Calculated properties

* SnAt2 (space group P63mc), two-dimensional structure, 2-layer-thick film: TASK directional harmonic mean hole mass ⟨1/mh*⟩⁻¹ 1.437 m0
* TaNb3As2P2 (space group C2), neutral P vacancy, 32-atom cell: DFT-r2SCAN average nearest-neighbor outward relaxation at the defect site 0.029 angstrom, max. displacement of host atoms 0.059 angstrom
* AgAuSr (space group Pnma): optB88-vdW (remark: doubtful: it includes the strain energy of another functional's geometry) E_form -0.63 eV per atom
* Ga4Mn (space group Im-3m), Pt_Ga, substituted fraction x = 1/32: DFT (LDA) average DOS within approximately ±0.4 eV of the Fermi level 0.408 states/eV per atom, total spin magnetic moment of the cell 0.000 μB, largest atomic spin magnetic moment 0.538 μB
* NbIr (space group P4/mmm), Re substituting for Ir, 1 in 16: DFT-HSE06 (remark: doubtful: it includes the strain energy of another functional's geometry) substitution energy 1.86 eV
* Ca2SnO4 (calcium orthostannate) (space group Pbam), (100) facet, 11.5 Å thick film: HSE12s E_vac − E_CBM 3.55 eV
* WMo3Se5Te3 (space group Pm), neutral Se-on-Te antisite (site 3 of 3), 24-atom cell, from the pure elements: PET-OMat-S (machine-learned potential) (remark: doubtful: it includes the strain energy of another functional's geometry) formation energy E_f -0.74 eV
* WSSe (space group Pnnm), sheet, 1 layer: DFT (LDA) calculated band-gap energy 1.73 eV [measured: WSSe (P3m1): optical gap = 1.9 eV (film, 1 layer, 0 K, photoluminescence)]
* Sn2TiTe5Se (space group Cm): rev-vdW-DF2 volume 29.6 A^3/atom
* Cu2O (cuprous oxide) (space group Cmcm), (100) facet, 7.4 Å thick film: rVV10 (remark: doubtful: it includes the strain energy of another functional's geometry) surface energy σ 0.63 J m⁻²
* Cu3VS2Te2 (space group Cmm2), Zn substituting for Cu (site 2 of 2), 1 in 12: r2SCAN+rVV10 total spin magnetic moment of the cell 1 μB, largest atomic spin magnetic moment 0.679 μB
* Co3Y2Ge (space group P63/mmc), v_Ge^×, supercell size: 36 atoms, reference: pure elements: DFT-PBEsol (remark: doubtful: the cells may be in different spin or electronic states, so their differences needn't come from the stated change) formation energy E_f 3.77 eV